Calculated properties

Crystal & Space group & Case & observed & Method & Remark & Calculated band gap [eV] \\
\hline
tetragonal Al$_2$GaInN$_4$ & #82 & at 2.5 GPa & - & GGA-PBEsol & - & 2.12 \\
MgZnSn2O6 & R3 & - & - & GW (G0W0 from PBE) & - & 3.04 \\
tetragonal MgZnF$_4$ & #113 & - & - & MS2 & - & 4.81 \\
rhombohedral InGaAsSb & #160 & +2% uniaxial strain along [0001] & - & PBE+D3(BJ) & - & 0.00 \\
monoclinic Cu$_2$InAlO$_4$ & #12 & - & - & HSE06 hybrid DFT & - & 2.46 \\
Sn$_2$SSe$_3$ & - & ultrathin sheet & - & GGA-PBE & - & 0.79 \\
GeIn$_2$Te$_4$ & - & ultrathin sheet, +0.75% biaxial strain in its plane & - & DFT-LDA & - & 0.00 \\
hexagonal HfCd$_2$ & #194 & +1% biaxial strain in the (0001) plane & - & GGA-PBEsol & - & 0.00 \\
AgBiO2 & P4mm & - & - & HSE06 hybrid DFT & - & 0.78 \\
cubic lithium zinc phosphide & #216 & +2% biaxial strain in the (001) plane & unstrained LiZnP (F-43m): band gap = 2.12 eV (95 K) & GW (G0W0 from PBE) & - & 1.64 \\
rhombohedral Fe$_2$MnNi$_2$ & #166 & - & - & GGA-PBEsol & doubtful & 0.00 \\
CrF2 & P21/c & +2.4% biaxial strain in the (100) plane, other dimensions held & - & r²SCAN+rVV10 & - & 1.42 \\
tetragonal Al$_2$AsSb & #115 & - & - & r²SCAN+D3(BJ) & - & 1.05 \\
orthorhombic Hg$_8$SeS$_4$Te$_3$ & #35 & on the lattice of In8SeS4Te3 & - & GGA-PBEsol & - & 0.00 \\
cubic Ni$_4$TiSnO$_8$ & #216 & - & - & HSE06 hybrid DFT & not the ground state & 2.76 \\
Ca2Cr2O5 & Pbam & +2% biaxial strain in the (001) plane & - & r²SCAN+rVV10 & not the ground state & 0.00 \\